## CdHgZn5Te7 (space group R3m)
HSE06 results
theoretical largest energy gap near the Fermi level: 1.314 eV
theoretical HOMO-LUMO gap: 1.314 eV

## MoP (space group P3m1), Sn substituting for Mo, 1 in 18
PBEsol results
DOS within ~0.4 eV of EF: 0.435 states/eV per atom

## La3Se4 (space group #220), Zr_La, 1 in 12
optB88-vdW results
remark: doubtful: it includes the strain energy of another functional's geometry
substitution energy: 2.33 eV

## ZrNbMn2 (space group Fm-3m), Ta substituting for Nb, 1 in 8
r2SCAN results
cell parameter a: 6.227 Å
average of the 8 shortest interatomic distances from the doping site: 2.693 Å
volumetric strain based on volume per atom: -0.085 %

## (11-20)-oriented C4Ta3Ti surface (space group #166), 4.7 Å film
HISS results
theoretical band gap: 0.00 eV

## Sr4MoO6 (space group R-3c), In substituting for Sr (6-fold site), 1 in 16
r2SCAN results
cell parameter a: 9.818 Å
cell length c: 11.83 Å
average of the 6 shortest interatomic distances from the doping site: 2.250 Å
volumetric strain based on volume per atom: -0.941 %

## MgZnS2 (space group P3m1)
r2SCAN results
atomic volume: 21.1 A^3/atom

## AtCoO6Ra (space group #149)
PBEsol results
elastic stiffness constant C13: 54.48 GPa
elastic stiffness constant C33: 120.6 GPa
elastic stiffness constant C44: 33.72 GPa
isotropic Poisson ratio (VRH): 0.321
vL (polycrystal): 4.533 km s⁻¹
polycrystalline transverse sound velocity: 2.330 km s⁻¹

## (1 1 0)-oriented K2PRb surface (space group #225), 11.2 Å film
PBEsol results
EA: 2.09 eV

## IrLa2O2P2Ru (space group #115), Ru_Ir⁰, 32-atom cell
r2SCAN+rVV10 results
DOS within ~0.4 eV of EF: 0.140 states/eV per atom

## AgAu9Mg2 (space group #123), Ag_i⁰, 48-atom cell, from the pure elements
r2SCAN results
energy of formation: 3.22 eV

## Cu4Ti3 (space group #139)
r2SCAN results
DOS within ~0.4 eV of EF: 0.476 states/eV per atom
electron spin polarization in an energy window around EF: 3.66 %
largest atomic spin magnetic moment: 0.412 μ_B
measured: ordered moment = 0.17 μB (single crystal, for Ti, 5 K, single-crystal neutron diffraction)